Crystal & Space group & Case & observed & Theory & Remark & Result \\
\hline
SrGa2O4 & P6322 & - & - & HSE06 & - & energy of formation -2.2 eV/atom \\
CaCu2Ge2 & #139 & - & - & r2SCAN & - & width of the hyperbolic range of photon energy 0.00 eV; lightness L* 67; yellowness b* -5; least plasma energy over polarisations 5.47 eV; plasmonic quality −ε1/ε2 at 555 nm 0.00; reflectance at 555 nm 36 % \\
Li2ZnCl4 & Pmn21 & - & Li2ZnCl4 (Fd-3m): highest zone-centre phonon 291 cm⁻¹ (powder, FT-Raman spectroscopy) & r2SCAN+rVV10 & without LO-TO splitting & top optical phonon 400 cm-1 \\
Cu3HgTeI3 & C2221 & - & - & the Wannier-Mott model (on r2SCAN's masses and permittivity) & - & radius of the exciton by the Wannier-Mott model 31.0 Å; binding energy of the exciton by the Wannier-Mott model 0.032 eV \\
CsRbNaPO4 & P21/m & temperature: 300 & - & Boltzmann equation in PET-MAD, on a structure that the potential relaxed and DFT didn't & - & share of the lattice thermal conductivity that is tunnelling between modes at 300 K by the Boltzmann equation in a learned potential 29 %; share of the heat-carrying phonons' scattering that is by four-phonon collisions at 300 K by the Boltzmann equation in a learned potential 20 %; free path beyond which half of the heat is carried at 300 K by the Boltzmann equation in a learned potential 4.6 nm \\
TiO(SeO4) & #14 & - & - & HSE06 & - & theoretical band gap 4.8 eV \\
CsNa2P & #225 & - & - & r2SCAN+rVV10 & - & energy of formation -0.3 eV/atom \\
PbSnI4 & #10 & - & - & vdW-DF-cx & - & volume 41 Å³/atom \\